| Crystal | Space group | System | lab value | Method | Remark | Result |
|---|---|---|---|---|---|---|
| 1T-PdTe2 | - | P = 1.5 GPa | - | DFT (PBE) | - | volumetric change -2.570 % |
| rutile GeO2 | - | (001) in-plane biaxial strain of +0.5% | unstrained GeO2 (P42/mnm): static permittivity = 14.5 (single crystal, in the basal plane, infrared reflectance) | PBE+D3(BJ)-ATM | - | εs 15.2 |
| GaAlN2 | Pmc2_1 | - | - | DFT (LDA) | - | lattice parameter along the a axis 3.124 Å; b lattice parameter 5.399 Å; unit-cell edge length c 5.061 Å; density 4.851 g cm⁻³; ⟨dNN⟩ 1.891 Å |
| SbTaN2O | Fmmm | - | - | optB88-vdW | - | me* 0.21 m_0 |
| Co4InTl | P-6m2 | P = 6 GPa | - | DFT (LDA) | - | volumetric change -3.101 % |
| Li2AgHF2 | P-3m1 | - | - | PBE+D3(BJ) | doubtful | DOS within ~0.2 eV of EF 0.059 states/eV per atom |
| CoAu2AgSn4 | P2/m | -0.5% uniaxial strain along [010] | - | DFT (PBEsol) | - | net spin moment 0.05 μB/atom |
| hcp Ta | P6_3/mmc | - | Ta (Im-3m): density = 16.6 g/cm³ (bulk) | DFT (PBE) | - | density 16.07 g cm⁻³; ⟨dNN⟩ 2.901 Å; lattice parameter along the a axis 2.901 Å; unit-cell edge length c 5.131 Å; average distance from the Ta site to its 12 nearest neighbors 2.982 Å |